Calculated properties

Calculations on monoclinic ordered GeS0.25Se0.75 (P2_1) with HSE06@PBE yield a theoretical E_g^dir of 1.499 eV. With PBE0, we obtain for monoclinic CLi4O6Zr (C2) a theoretical E_g^dir of 6.987 eV. Calculations on trigonal Al2InN3 (P3m1) (at the lattice parameters of GaAl2N3) with HSE06@PBE yield a theoretical E_g^dir of 2.661 eV. With HSE06 hybrid DFT, we obtain for alpha-CoNaO2 a theoretical E_g^dir of 4.226 eV. With WC, we obtain for trigonal BeCdClN (P3m1) (pressure: 5 GPa) a theoretical E_g^dir of 0.615 eV. Calculations on rhombohedral BiO14Pb4Sb3 (R-3m) with HSE06@PBE yield a theoretical E_g^dir of 2.240 eV. Experimentally, LiNbO3 (R3c) has a smallest direct gap of 3.8 eV (single crystal, optical absorption). With GW (G0W0 from PBE), we obtain for LiNbO3 (Pm-3m) a theoretical E_g^dir of 3.529 eV. With PBE0@PBE, we obtain for NaSr3BiO6 (R-3c) (+2.4% uniaxial strain along [1-100], other dimensions held) a theoretical E_g^dir of 4.100 eV. Calculations on CuAu-I Ga0.5Al0.5As with HSE06@PBE yield a theoretical E_g^dir of 1.833 eV. Calculations on monoclinic Al2InN4Sc (P2/m) (+1.6% axial strain in the [001] direction) with GW (G0W0 from PBEsol) yield a theoretical E_g^dir of 3.156 eV. Calculations on tetragonal CSi7 (P-4m2) with HSE06 hybrid DFT yield a theoretical E_g^dir of 0.443 eV. In the lab, unstrained SZn (4H, P63mc) shows a band gap of 3.85 eV. With r2SCANh, we obtain for 4H-SZn ((0001)-plane biaxial strain: +0.75%) a theoretical E_g^dir of 3.481 eV. Experiment gives Mg0.5Zn0.5O (alloy, P63mc) a band gap of 4.5 eV (film). With GGA-PBE, we obtain for monoclinic ordered Mg0.5Zn0.5O (Cm) (+1.5% axial strain in the [001] direction) a theoretical E_g^dir of 1.847 eV. In the lab, unstrained BaZrO3 (cubic perovskite, Pm-3m) shows a smallest direct gap of 4.86 eV (UV-visible transmittance). Calculations on cubic BaZrO3 (Pm-3m) (-1% biaxial strain in the (110) plane) with PBE0 yield a theoretical E_g^dir of 5.634 eV. Measurements on BaO6SrTi2 (alloy, Pm-3m) find a smallest direct gap of 3.96 eV (film, optical transmittance). With GGA-PBEsol, we obtain for tetragonal BaO6SrTi2 (P4mm) a theoretical E_g^dir of 2.209 eV. With GW (G0W0 from PBE), we obtain for Sc3In2AlN6 (P3m1) a theoretical E_g^dir of 2.324 eV. Measurements on BN (hexagonal layered, P63/mmc) find a smallest direct gap of 6.36 eV (film, 300 K, photocurrent excitation spectroscopy). Calculations on cubic BN (F-43m) (pressure: 3 GPa) with GW (G0W0 from PBE) yield a theoretical E_g^dir of 11.09 eV. With PBE0@PBE, we obtain for rhombohedral Cl4Cs6O (R-3c) (+1.6% axial strain in the [11-20] direction) a theoretical E_g^dir of 4.437 eV. Calculations on tetragonal LaO4ScZn (I4mm) with GGA-PBE yield a theoretical E_g^dir of 1.490 eV. With PBE0, we obtain for Na2La2Si3O10 (I4/mmm) a theoretical E_g^dir of 6.102 eV. With HSE06 hybrid DFT, we obtain for rhombohedral BiLi2O6Sb (R3) a theoretical E_g^dir of 3.325 eV. Calculations on InBN2 (Pmm2) with vdW-DF2 yield a theoretical E_g^dir of 0.423 eV. Calculations on SnSiGeO6 (P1) (-1.5% biaxial strain in the (001) plane) with HSE06@PBE yield a theoretical E_g^dir of 5.057 eV. Calculations on monoclinic AlGa2N4Y (Pm) ((001)-plane biaxial strain: -0.8%) with HSE06@PBE yield a theoretical E_g^dir of 3.030 eV.